First-principles data

## orthorhombic NbNiAl (space group Cmcm, orthorhombic)
DFT-PBE results
bulk elastic modulus: 175 GPa

## orthorhombic LiAuS (space group Cmme, orthorhombic), gap: HSE06, wavelength: 589, thickness: 500
r2SCAN+rVV10 with independent particles and HSE06's gap, where absorption reaches 1 per μm results
remark: by direct transitions alone, 0.80 eV above the indirect gap
photon energy at which the absorption coefficient reaches 1 μm⁻¹: 2.83 eV

## rhombohedral tungsten trioxide (WO₃) (space group R3c, rhombohedral)
r2SCAN+rVV10 results
average volume per atom: 12.9 Å^3/atom
expt.: WO3 (P21/c): volume 13.22 Å³/atom (diffraction)

## cubic magnesium chloride fluoride (MgClF) (space group P2₁3, cubic)
DFT-r2SCAN results
mass per unit volume: 2.99 g cm⁻³
formation energy ΔE_cp relative to the most competing phases: 109 meV atom⁻¹
E_coh: 4.19 eV per atom

## tetragonal Ca₃Cu₂O₄Cl₂ (space group I4/mmm, tetragonal), ion: Cl, by: vacancy
the learned potential PET-OMat (on structures that it relaxed and DFT didn't) results
MLIP energy barrier for chlorine migration via the vacancy mechanism: 0.47 eV

## monoclinic K₃Mn₂Si₂O₈ (space group P2, monoclinic)
DFT-PBE results
maximum atomic magnetic moment μ_max: 3.86 μ_B
magnetisation μ_0M: 0.00 T
magnetic energy difference ΔE = E_other − E_FM (lowest-energy other order): -7 meV per magnetic atom

## orthorhombic Rb₂TiSe₃ (space group Cmcm, orthorhombic)
DFT-PBE results
mass per unit volume: 3.79 g cm⁻³
E_coh: 3.70 eV per atom

## tetragonal Cs₂AgCrS₄ (space group I-4, tetragonal)
DFT-PBE results
formation energy: -0.76 eV per atom

## monoclinic Bi₂Ge₇Te₁₀ (space group Cm, monoclinic)
DFT-HSE06 results
calculated bandgap: 0.85 eV

## tetragonal Nb₃Be₂ (space group P4/mbm, tetragonal)
DFT-r2SCAN results
formation energy: -0.15 eV per atom

## Ra2CeO4 (space group I4/mmm)
DFT-HSE06 results
calculated direct gap E_g^dir: 4.29 eV

## tetragonal KVAs (space group P4/nmm, tetragonal)
DFT-r2SCAN results
maximum atomic magnetic moment μ_max: 2.50 μ_B
magnetisation μ_0M: 0.47 T
absolute spin polarisation at the Fermi level: 100 %
magnetic energy difference ΔE = E_other − E_FM (lowest-energy other order): 0.0 meV per magnetic atom

## Cs13Ag5F19 (space group P-1)
DFT-r2SCAN results
formation energy: -2.36 eV per atom

## tetragonal Cs₂CaBr₄ (space group I4/mmm, tetragonal), no spin
r2SCAN+rVV10 results
calculated direct gap E_g^dir: 5.11 eV

## rhombohedral Cs₃Li₃SbAs (space group R3m, rhombohedral)
DFT-r2SCAN results
average volume per atom: 37.1 Å^3/atom

## orthorhombic YPdSi (space group Pnma, orthorhombic)
DFT-r2SCAN results
formation energy: -1.03 eV per atom

## hexagonal LiEuAs (space group P-6m2, hexagonal)
DFT-r2SCAN results
magnetization M: 2.33 μ_B/atom

## orthorhombic BaLa₂Cr₂TiO₉ (space group Cmmm, orthorhombic)
r2SCAN+U results
maximum atomic magnetic moment μ_max: 2.34 μ_B
magnetisation μ_0M: 0.00 T
magnetic energy difference ΔE = E_other − E_FM (lowest-energy other order): -76 meV per magnetic atom

## orthorhombic LiV₃Zn₂B₄ (space group Pmmm, orthorhombic)
DFT-r2SCAN results
bulk elastic modulus: 129 GPa

## tetragonal rubidium copper trichloride (RbCuCl₃) (space group I4/mcm, tetragonal)
DFT-r2SCAN results
magnetization M: 0.00 μ_B/atom

## cubic barium cobaltite
DFT-r2SCAN results
formation energy: -1.86 eV per atom

## monoclinic RbAuBr₃ (space group C2/m, monoclinic)
DFT-HSE06 results
calculated direct gap E_g^dir: 0.87 eV

## tetragonal La₃Zr₂N₅I₂ (space group I4/mmm, tetragonal)
DFT-r2SCAN results
calculated direct gap E_g^dir: 1.89 eV

## hexagonal Ti₂VB₆ (space group P6/mmm, hexagonal)
DFT-r2SCAN results
modulus of rigidity (G): 260 GPa
E-modulus: 591 GPa